* geversite (PtSb2): optB88-vdW volume 23.6 Å³ per atom [expt.: volume 22.28 Å³/atom (diffraction)]
* Hf1 O8 Si2 Zr1 (I-4m2, No. 119): MACE-MPA-0 (machine-learned potential) volume 11.2 Å³ per atom
* Ag2 Nb1 O6 Ta1 (R3, No. 146): DFT-PBEsol volume 12.0 Å³ per atom
* Al1 Cu1 Mn1 Zn1 (P4mm, No. 99), at 4 gigapascals: DFT-PBE volume 12.8 Å³ per atom
* HfZr3S8 (P-43m): AM05 volume 20.0 Å³ per atom
* Cu2 F1 N1 (P-4m2, No. 115), at 5 gigapascals: DFT-PBEsol volume 11.0 Å³ per atom
* Fe5NiTe6 (P-3m1): DFT-PBE volume 18.6 Å³ per atom
* Mn1 Pt1 (P4/mmm, No. 123), -0.5% isotropic strain within the (110) plane: optB88-vdW (remark: not the ground state) volume 15.0 Å³ per atom [expt.: unstrained Mn1 Pt1 (P4/mmm): volume 13.79 Å³/atom (diffraction)]